Simulation summary

Compound  Space group  Case  Theory  Calculated band gap E_g [eV]  measured
Sr₂SnO₄  Cmce  (100) in-plane biaxial strain of -3%  HSE06  4.99  unstrained Sr2SnO4 (Cmce): optical gap 4.6 eV (roughly, at an unstated temperature, by optical absorption)